Task: estimate the r²SCAN+U result for the (112) surface of Mg6ZnMnO8 (space group P4/mmm).
Answer: E_surf 2.53 J/m²

Task: estimate the r²SCAN+U result for Cu2FeI4 (space group I-42m).
Answer: ρ_calc 5.09 g/cm3 and energy relative to competing phases 7 meV/atom

Q: What does r²SCAN+rVV10 give for kesterite copper zinc germanium sulfide?
A: The volume per atom is 18.3 Å^3/atom.

Q: What does r²SCAN+rVV10 give for a (10-10)-oriented surface of cesium magnesium bromide (space group No. 194)?
A: The E_vac − E_VBM is 6.03 eV.

Q: What does r²SCAN+rVV10 give for the (110) surface of NaGaSe2 (space group I4/mcm) (remark: may be polar)?
A: The E_surf is 1.04 J/m².

Q: What does r²SCAN give for geikielite (magnesium titanate)?
A: The volume per atom is 10.2 Å^3/atom.
In experiments on it, the volume is 10.25 Å³/atom (diffraction).

Q: What does r²SCAN give for Ti2AsTe2 (space group R-3m)?
A: The shear modulus is 20 GPa and the Young's modulus E is 51 GPa.

Q: What does r²SCAN+rVV10 give for Cd₂MnTe₃ (space group No. 44)?
A: The heat of formation is -0.53 eV/atom.

Q: What does r²SCAN+rVV10 give for CaI₄Li₂ (space group No. 12)?
A: The ρ_calc is 3.73 g/cm3, the energy relative to competing phases is 23 meV/atom and the cohesive energy per atom is 3.15 eV/atom.

Q: What does r²SCAN give for Ge₂Li₂Ni (space group No. 55) (nonmagnetic calculation)?
A: The heat of formation is -0.27 eV/atom.

Q: What does r²SCAN+rVV10 give for a (10-11)-oriented surface of LaP₃O₉·3H₂O (space group No. 174) (remark: perhaps lowered by a distortion)?
A: The E_surf is 0.65 J/m².

Q: What does r²SCAN give for LiOsIr2 (space group Imm2)?
A: The shear modulus is 97.2 GPa and the Young's modulus E is 260 GPa.

Q: What does r²SCAN give for rock-salt strontium selenide?
A: The shear modulus is 30 GPa and the Young's modulus E is 74 GPa.

Task: estimate the r²SCAN result for CoPu₃ (space group No. 63).
Answer: ρ_calc 13.97 g/cm3, energy relative to competing phases -1 meV/atom, cohesive energy per atom 3.64 eV/atom and density of states at the Fermi level 1.79 per eV per atom
Measurements on it find a density of 14.76 g/cm³ (orthorhombic, X-ray density).

Q: What does r²SCAN+rVV10 give for AsS₆Sb₃ (space group No. 26)?
A: The shear modulus is 17 GPa and the Young's modulus E is 41 GPa.

Q: What does r²SCAN give for Mn3Zn11 (space group Immm)?
A: The volume per atom is 14.7 Å^3/atom.